{"formula": "Al2BiO6Sc", "sg": "I-42m", "xc": "PBEsol", "cell volume per atom [A^3/atom]": 10}
{"formula": "nickel disilicide", "sg": "Fm-3m", "expt.": "volume 13.17 Å³/atom (diffraction)", "xc": "PET-OMat-S (machine-learned potential)", "cell volume per atom [A^3/atom]": 13}
{"formula": "cubic caesium lead fluoride", "case": "ε_biax = +1.5% in the (001) plane", "expt.": "unstrained CsPbF3 (Pm-3m): volume 22.12 Å³/atom (diffraction)", "xc": "MACE-MPA-0 (machine-learned potential)", "cell volume per atom [A^3/atom]": 24}
{"formula": "CFeMn2Sn", "sg": "P4/mmm", "case": "8 GPa", "xc": "PBE", "cell volume per atom [A^3/atom]": 11}
{"formula": "TaMoCSi", "sg": "R3m", "case": "-0.8% biaxial strain in the (0001) plane", "xc": "r2SCAN", "cell volume per atom [A^3/atom]": 13}
{"formula": "LiPdPt3", "sg": "Cm", "xc": "PBEsol", "cell volume per atom [A^3/atom]": 14}
{"formula": "InGaN2", "sg": "P3m1", "xc": "GFN1-xTB (tight binding)", "cell volume per atom [A^3/atom]": 15}
{"formula": "ordered Al0.5InGa0.5O3", "sg": "R3", "xc": "MACE-MPA-0+D3(BJ) (machine-learned potential)", "cell volume per atom [A^3/atom]": 11}
{"formula": "ordered Sc0.25Ga0.25Al0.5N", "sg": "P3m1", "case": "P3m1-type order, 20% pairs of dissimilar atoms", "xc": "AM05", "cell volume per atom [A^3/atom]": 12}
{"formula": "CaNiO2", "sg": "R-3m", "xc": "rigid-ion Morse (force field)", "remark": "doubtful: it relaxed to a cell whose proportions differ from the given one's by over 8%", "cell volume per atom [A^3/atom]": 11}
{"formula": "ilmenite-type lithium metaniobate", "sg": "R-3", "case": "ε_biax = -1.2% in the (10-10) plane", "expt.": "unstrained LiNbO3 (R-3): volume 11.26 Å³/atom (diffraction)", "xc": "PBEsol", "cell volume per atom [A^3/atom]": 11}
{"formula": "Pd5PtSi3", "sg": "Amm2", "case": "+1.5% axial strain in the [001] direction", "xc": "PBE", "cell volume per atom [A^3/atom]": 15}